Simulation summary

DFT-PBEsol run on ZB InP, under biaxial strain of +1% in the (111) plane finished: lattice constant a = 5.907 Å, theoretical density = 4.700 g/cm³, mean NN distance = 2.548 Å, shortest P nearest-neighbour distance = 2.548 Å, longest P–X distance (X = first-shell neighbor) = 2.561 Å, relative change in the (111) interplanar spacing = -0.595 % [observed: unstrained InP (cubic -43m, F-43m): density = 4787 kg/m³; unstrained InP (cubic, F-43m): a = 5.87 Å (single crystal)]
DFT-PBEsol run on hawleyite (CdS), at 6 GPa finished: lattice constant a = 5.678 Å, theoretical density = 5.242 g/cm³, mean NN distance = 2.459 Å, shortest Cd nearest-neighbour distance = 2.459 Å, longest Cd–X distance (X = first-shell neighbor) = 2.459 Å, volume change = -7.741 % [observed: CdS (F-43m) at ambient pressure: a = 5.818 Å; CdS (cubic, F-43m) at ambient pressure: density = 4.82 g/cm³]
DFT-PBEsol run on cubic BaF2 in Fm-3m finished: lattice constant a = 6.164 Å, theoretical density = 4.973 g/cm³, mean NN distance = 2.669 Å, shortest Ba nearest-neighbour distance = 2.669 Å, longest Ba–X distance (X = first-shell neighbor) = 2.669 Å [observed: a = 6.2 Å (cubic, 300 K), density = 4.78 g/cm³ (cubic)]
DFT-PBEsol run on AlBNP in P3m1 finished: lattice constant a = 3.155 Å, c = 5.304 Å, theoretical density = 3.007 g/cm³, mean NN distance = 1.766 Å, shortest B nearest-neighbour distance = 1.594 Å, longest B–X distance (X = first-shell neighbor) = 1.594 Å
DFT-PBEsol run on galena (PbS) finished: lattice constant a = 5.903 Å, theoretical density = 7.727 g/cm³, mean NN distance = 2.951 Å, average distance between Pb and its 6 nearest neighbours = 2.951 Å [observed: a = 5.935 Å, density = 7500 kg/m³ (cubic, 299 K)]
DFT-PBEsol run on LiAlGe in F-43m finished: lattice constant a = 5.956 Å, theoretical density = 3.350 g/cm³, mean NN distance = 2.579 Å [observed: a = 5.977 Å (MgAgAs type)]
DFT-PBEsol run on SrGa4 in Fmmm finished: lattice constant a = 6.214 Å, b lattice parameter = 6.231 Å, c = 10.62 Å, theoretical density = 5.922 g/cm³, mean NN distance = 2.711 Å, average distance between Sr and its 16 nearest neighbours = 3.399 Å
DFT-PBEsol run on MgHgS2 in P-4m2, [001] axis strained uniaxially by -3% finished: lattice constant a = 4.162 Å, c = 5.481 Å, theoretical density = 5.054 g/cm³, mean NN distance = 2.468 Å, shortest S nearest-neighbour distance = 2.444 Å, longest S–X distance (X = first-shell neighbor) = 2.541 Å
DFT-PBEsol run on Ba in Im-3m, at 3 GPa finished: lattice constant a = 4.510 Å, theoretical density = 4.971 g/cm³, mean NN distance = 3.906 Å, shortest Ba nearest-neighbour distance = 3.906 Å, longest Ba–X distance (X = first-shell neighbor) = 3.906 Å, volume change = -21.15 % [observed: Ba (bcc, Im-3m) at ambient pressure: a = 5.03 Å, density = 3.6 g/cm³ (293 K)]
DFT-PBEsol run on InGaN2 in P-4m2, [001] axis strained uniaxially by -2.4% finished: lattice constant a = 3.367 Å, c = 4.662 Å, theoretical density = 6.678 g/cm³, mean NN distance = 2.011 Å, shortest Ga nearest-neighbour distance = 1.972 Å, longest Ga–X distance (X = first-shell neighbor) = 1.972 Å
DFT (r2SCAN) run on SrHgO2 in R-3m finished: lattice constant a = 3.840 Å, c = 19.18 Å, theoretical density = 6.514 g/cm³, mean NN distance = 2.119 Å, shortest Sr nearest-neighbour distance = 2.527 Å, longest Sr–X distance (X = first-shell neighbor) = 2.527 Å
DFT-PBEsol run on C54 TiSi2 in Fddd, +0.75% uniaxial strain along [010] finished: lattice constant a = 4.759 Å, b lattice parameter = 8.243 Å, c = 8.494 Å, theoretical density = 4.148 g/cm³, mean NN distance = 2.523 Å, shortest Ti nearest-neighbour distance = 2.536 Å [observed: TiSi2 (Fddd): a = 4.8, b = 8.27, c = 8.55 Å (quoted from Rosenkranz and Frommeyer, on the paper's own axes); unstrained TiSi2 (orthorhombic, Fddd): density = 4.13 g/cm³ (X-ray density)]